Calculated properties

With B3PW91, we obtain for SSeSn (P6_3mc) (ε_biax = +0.8% in the (0001) plane) a computed minimum direct energy gap of 2.011 eV. Calculations on K2NiF4-type Ca2GeO4 (I4/mmm) (under 15 GPa) with PBEsol yield an average volume per atom of 10.7 Å3/atom. In experiments on Ca2GeO4 (Pnma) at ambient pressure, the volume is 14.46 Å³/atom (295 K, diffraction). With HSE06@PBE, we obtain for t-O2Zr (under 5 GPa) a computed bandgap of 6.11 eV. Experimentally, O2Zr (tetragonal, P42/nmc) at ambient pressure has a band gap of 5.8 eV. With SevenNet-0 (machine-learned potential), we obtain for CoPZr (F-43m) a formation energy of -0.88 eV per atom.